Computed values

We ran r2SCAN+SOC on C₁₇H₁₂ClNO₂ (space group P1̄) and found that its energy separation of the spin-split valence bands is 0.00 meV, its linear-in-k valence-band spin-splitting parameter is 0.00 eV Å, its spin-orbit-induced spin splitting in the conduction band is 0.00 meV and its spin-splitting coefficient α for conduction electrons is 0.00 eV Å. When CrMnRuSi (space group F-43m) is calculated with DFT-r2SCAN, the 3p-projected electron count per Si site in the occupied bands is 3.0 and the occupied Si 3p band center relative to the Fermi level is -4.40 eV. When LiSrTa₂O₆F (space group Imma) is calculated with DFT-r2SCAN, the average QTAIM atomic volume of Li is 4.1 Å³, the average QTAIM atomic volume of Sr is 16.4 Å³, the average QTAIM atomic volume of Ta is 8.9 Å³, the average QTAIM atomic volume of O is 14.5 Å³ and the average QTAIM atomic volume of F is 17.6 Å³. We ran DFT-r2SCAN on Zr₅Si (space group Cmmm) and found that its bare Drude plasma energy is 3.74 eV, its lowest of the three principal unscreened plasma energies is 2.23 eV, its position of the lowest plasmon resonance is 16.56 eV, its quasi-static Q_LSPR (−ε_1/ε_2) at 633 nm is 0.09, its fraction of incident sunlight absorbed by an opaque specimen is 39 % and its VLT (10 nm film) is 20 %. We ran r2SCAN+rVV10 on C₇H₉N (space group Fdd2) and found that its electron effective mass along c is 2.0 m_0, its a-axis electron effective mass is 6.8 m_0 and its electron effective mass along b is 19 m_0. When rock-salt LiCl (space group Fm-3m) is calculated with DFT-r2SCAN, the shear modulus is 23.9 GPa, the elastic modulus is 58.3 GPa, the Poisson ratio is 0.22, the theoretical density is 2.11 g/cm^3, the inverse volume compressibility is 34.8 GPa and the Ranganathan–Ostoja-Starzewski anisotropy index is 0.13. In the lab, it shows a shear modulus of 19.3 GPa, a Young's modulus of 47.97 GPa (NaCl structure, polycrystal, 298 K, Voigt-Reuss-Hill average of single-crystal constants, from single-crystal elastic constants), a Poisson's ratio of 0.245 (298 K), a density of 2.07 g/cm³ (rock-salt) and a bulk modulus of 29.8 GPa (rocksalt, 298 K, isothermal, from compiled compressibilities). We ran r2SCAN+U on BaNiPdO₄ (space group Imma) and found that its mean atomic volume is 14 A^3/atom. We ran DFT-r2SCAN on Mn₂Pt₅In (space group Pbam) and found that its minimum manganese–platinum bond distance d_min is 2.69 angstrom and its minimum platinum–indium bond distance d_min is 2.74 angstrom.